Within HSE06 hybrid DFT, cubic SrHfIrAl [F-43m, no. 216] is found to have an electron effective mass of 0.72 m0. Within DFT (PBEsol), orthorhombic MoTaW4 [Cmmm, no. 65] is found to have a mean density of states in a window of roughly ±0.2 eV centred on E_F of 0.400 states/eV per atom, a VRH shear modulus G of 139.2 GPa, a Hill Young's modulus E_H of 361.3 GPa, a free-carrier plasma energy averaged over all directions of 6.923 eV, a product of resistivity and electron mean free path, averaged over directions of 9.397 10⁻¹⁶ Ω m² and an isotropic Poisson ratio (VRH) of 0.297. Experiment gives BaF2 (Fm-3m) a band gap of 10.5 eV. Within N12-SX, cubic BaF2 (C2/m symmetry prior to optimization) is found to have a calculated E_g of 8.86 eV. Within optB88-vdW, trigonal GeBi4Te7 [P-3m1, no. 164] (shear strain of +4.5% between the [1-100] and [0001] directions) is found to have a strain energy of 6.024 meV per atom and a shear stress of 1.243 GPa. tetragonal Cs5CuO2Te [P4/mmm, no. 123] was studied in r2SCAN+D3(BJ)-ATM (remark: without LO-TO splitting), where its highest phonon wavenumber at q = 0 (without LO–TO splitting) equals 616 cm-1. In experiments on CrB (Cmcm), a = 2.967, b = 7.868, c = 2.931 Å (Guinier-Hägg X-ray diffraction, on the paper's own axes) and the density is 6.17 g/cm³ (orthorhombic). Within r2SCAN meta-GGA, orthorhombic CrB is found to have a lattice constant a of 2.904 Å, a cell length b of 7.794 Å, a c lattice constant of 2.901 Å, a crystal density of 6.352 g/cm^3, a mean nearest-neighbour (NN) spacing of 1.958 Å and a minimum distance from B to its nearest neighbors of 1.770 Å. tetragonal Ti2Ir [I4/mcm, no. 140] (using the Zr2Ir cell parameters) was studied in r2SCAN meta-GGA (remark: without LO-TO splitting), where its highest phonon wavenumber at q = 0 (without LO–TO splitting) equals 227 cm-1. Within r2SCAN meta-GGA, Cs3RbPb4Br12 [Pm] is found to have a volume per atom of 37.9 A^3/atom. Within MACE-MPA-0 (machine-learned potential), orthorhombic HfSe2 [Pbca, no. 61] is found to have a volume per atom of 22.7 A^3/atom. Within DFT (PBEsol), orthorhombic SrPtBi2 [Cmmm, no. 65] is found to have a volume per atom of 29.1 A^3/atom. LuBiO3 [R-3] (at 6 GPa) was studied in HSE06 hybrid DFT, where its calculated minimum direct energy gap equals 3.618 eV. Within DFT (PBEsol), Ta2Nb3VC3 [P3m1] is found to have an intrinsic resistivity at 300 K of 36.6 μΩ·cm. Pb3CdSe2Te2 [R3m] was studied in PET-MAD-S 1.6 (machine-learned potential), where its frequency of the lowest Γ-point optical mode (negative values denote imaginary frequencies) equals 34.49 cm-1. Within DFT-LDA, tetragonal TiSiTe [P4/nmm, no. 129] is found to have a mean density of states in a window of roughly ±0.4 eV centred on E_F of 0.347 states/eV per atom. rhombohedral LiIrBi2O6 [R3, no. 146] (biaxially strained by -2.4% in the (11-20) plane) was studied in DFT (PBEsol), where its volume per atom equals 12.1 A^3/atom. Within HISS, monoclinic Ti2MoAl3 [P2/m, no. 10] is found to have a volume per atom of 15.5 A^3/atom.